{"compound": "Ba2TiSnO6", "space_group": "P4/mmm, #123", "method": "revPBE", "remark": "doubtful: it includes the strain energy of another functional's geometry", "formation enthalpy [eV atom⁻¹]": -2.42}
{"compound": "Ta4Ru2N3", "space_group": "C2/m, #12", "system": "under biaxial strain of +0.75% in the (001) plane", "method": "DFT-r2SCAN", "largest Ru–ligand distance in the first coordination shell [Å]": 2.229, "lattice strain Δd/d_0 of the (001) planes [%]": -0.744}
{"compound": "SbAlP2", "space_group": "Cm, #8", "method": "r2SCAN+rVV10", "conduction-band effective mass [m0]": 0.23}
{"compound": "MnFe6Pt", "space_group": "P4/mmm, #123", "method": "PET-OMat-S (machine-learned potential)", "frequency of the lowest Γ-point optical mode (negative values denote imaginary frequencies) [cm⁻¹]": 116.5}
{"compound": "TiSiC2", "space_group": "P6_3mc, #186", "system": "under an applied pressure of 4 GPa", "method": "DFT-PBE", "remark": "without LO-TO splitting", "top zone-centre optical mode [cm⁻¹]": 799}
{"compound": "ZrCo6Ge6", "space_group": "P6/mmm", "system": "+4.5% shear strain between [0001] and [1-100]", "method": "DFT-PBEsol", "density of states within about 0.4 eV of the Fermi energy [states/eV per atom]": 0.783}
{"compound": "diamond cubic tin", "method": "DFT-PBE", "mean atomic volume [Å³/atom]": 37.4, "measured": "volume 34.19 Å³/atom (diffraction)"}
{"compound": "Sb2O5", "space_group": "I4/mmm", "system": "on the lattice of Ta2O5", "method": "DFT-PBE", "mean distance to the closest neighbouring atom [Å]": 1.931, "mean Sb-site bond distance (CN = 5) [Å]": 1.932}